| compound | symmetry | system | theory | volume per atom [A^3/atom] | measured |
|---|---|---|---|---|---|
| NbZr2SiC4 | P3m1 | - | N12 | 13.8 | - |
| Lu2C3N6 | C2/m | - | HSE | 12.2 | Lu2C3N6 (R32): volume 15.16 Å³/atom (293 K, diffraction) |
| Cu3Se2 | R32 | at 4 GPa | HSE | 16.3 | Cu3Se2 (P-421m) at ambient pressure: volume 17.54 Å³/atom (diffraction) |
| PtHg4Cu3 | Pmmm | - | PET-OMAD-S (machine-learned potential) | 16.1 | - |
| Al2SbAs | P-6m2 | - | BEEF-vdW | 21.3 | - |
| CsNaVF2Br4 | I-4m2 | - | SevenNet-0 (machine-learned potential) | 30.7 | - |
| Hg4ZnSe4Te | Imm2 | - | GAM | 32.5 | - |
| HgZn3STe3 | R3m | +1.5% biaxial strain in the (0001) plane | MS-B86bl | 28.7 | - |
| SrMnSb2 | P4/nmm | - | GGA-PBEsol | 26.4 | - |
| strontium metatantalate | P-31m | - | MACE-MPA-0+D3(BJ) (machine-learned potential) | 14.5 | SrTa2O6 (Pnma): volume 13.12 Å³/atom (diffraction) |
| LiF2H | R-3m | - | r²SCAN+rVV10 | 8.1 | - |
| Pb3Zn3SeTe5 | P3m1 | - | r²SCAN | 35.1 | - |
| Bi3SbSeTe5 | Pm | -0.5% biaxial strain in the (001) plane | GFN1-xTB (tight binding) | 29.2 | - |
| HfFe2Al | Fm-3m | +1% uniaxial strain along [110] | r²SCAN | 14.5 | - |
| mercury(II) telluride | F-43m | -3% biaxial strain in the (110) plane | B1WC | 33.0 | unstrained HgTe (F-43m): volume 34.01 Å³/atom (diffraction) |
| Mg2AgF5 | Cmcm | +2% biaxial strain in the (001) plane | HISS+SOC | 12.9 | - |
| LiVIrAl | F-43m | - | GGA-PBEsol | 13.0 | - |
| AlGa5N5As | P3m1 | at 12 GPa | rev-vdW-DF2 | 12.1 | - |
| ZrTeS2 | Pm | - | r²SCAN+D3(BJ) | 24.0 | - |
| Cs2AgAuSe2 | P-6m2 | - | r²SCAN | 32.3 | - |
| V4Mo3Ru2 | P-3m1 | - | SOGGA | 13.7 | - |
| Sc3Y2Ga2N7 | R3m | at 6 GPa | GGA-PBEsol | 11.2 | - |
| Ti2CuAl4 | R-3m | - | r²SCAN | 15.4 | - |
| PtNb2Se6 | C2/m | +0.8% biaxial strain in the (010) plane | rev-vdW-DF2 | 22.2 | - |